Simulation summary

NaCl-type calcium monosulfide, (111) plane strained biaxially by -1.6% | GW (G₀W₀@PBE) | computed bandgap 3.97 eV; vs observed: unstrained CaS (NaCl type, Fm-3m): band gap = 4.43 eV (single crystal, 2 K, indirect, X conduction band to Gamma valence band)
zinc monoselenide, under 1 GPa pressure | GW (G₀W₀@PBE) | computed bandgap 2.19 eV; vs observed: ZnSe (sphalerite, F-43m) at ambient pressure: band gap = 2.58 eV (at Γ)
cubic aluminum monophosphide | WC | computed bandgap 1.42 eV; vs observed: band gap = 2.42 eV (zincblende, 300 K, indirect)
hexagonal La-Pd compound LaPd2 [P6/mmm, hexagonal], same cell size and shape as LaCu2 | LDA (VWN) | computed bandgap 0.00 eV
GaYN2 [P-4m2] | GW (G₀W₀@PBE) | computed bandgap 1.10 eV
trigonal BeZnS2 (beryllium zinc sulfide) [P3m1, trigonal], (0001) plane strained biaxially by +1.5% | LDA | computed bandgap 3.07 eV
AgCuSn [F-43m], on the lattice of AgCuAl | PBEsol | computed bandgap 0.00 eV
alpha-copper(I) gallium oxide | HSEsol | computed bandgap 2.40 eV; vs observed: band gap = 2.55 eV (powder, optical absorption)
CdPbSe2 [P-4m2] | PBE0@PBE | computed bandgap 2.04 eV
tetragonal B2GaN2P [I-4m2, tetragonal] | PBEsol | computed bandgap 0.78 eV
cubic BIn3P4 [P-43m, cubic] | PBEsol | computed bandgap 0.45 eV
Hf2ZrC2N [I4mm] | TPSS | computed bandgap 0.00 eV
tetragonal ordered CdS0.5Se0.5 [P-4m2, tetragonal] | GW (G₀W₀@PBE) | computed bandgap 1.55 eV
Sn3Ge5 [P-43m] | WC | computed bandgap 0.00 eV
vacancy-ordered double perovskite cesium hexaiodotellurate(IV), (001) plane strained biaxially by +1.6% | PBEsol | computed bandgap 1.13 eV; vs observed: unstrained Cs2TeI6 (Fm-3m): optical gap = 1.5 eV (powder, 300 K, UV-visible absorption onset)
monoclinic ordered W0.5Mo0.5 [P21/m, monoclinic], same cell size and shape as TiMo | RPBE | computed bandgap 0.00 eV
tetragonal ordered Mg0.5Hg0.5S [P-4m2, tetragonal], -3% [001] uniaxial strain | GW (G₀W₀@PBE) | computed bandgap 1.99 eV
wurtzite BP [P63mc], at 4 GPa | B3LYP | computed bandgap 2.45 eV; vs observed: BP (adamantine, F-43m) at ambient pressure: band gap = 2.0 eV (300 K)
cubic diamond (carbon) | GW (G₀W₀@PBE) | computed bandgap 5.50 eV; vs observed: band gap = 5.47 eV (diamond, 300 K)
trigonal AsIn3P2 [P3m1, trigonal] | PW91 | computed bandgap 0.22 eV
β-cristobalite silicon(IV) oxide [I-42d, tetragonal] | revPBE | computed bandgap 6.62 eV; vs observed: SiO2 (phase not stated): band gap = 9.0 eV (indirect)
tetragonal ordered AlAs0.25Sb0.75 [P-4m2, tetragonal] | PBE0 | computed bandgap 2.19 eV
cubic boron nitride | GW (G₀W₀@PBE) | computed bandgap 6.12 eV; vs observed: band gap = 6.0 eV (cubic, uncertainty 0.5 eV, X-ray emission spectra)
α-caesium chloride [Pm-3m, cubic] | HSE06 | computed bandgap 6.61 eV; vs observed: band gap = 8.2 eV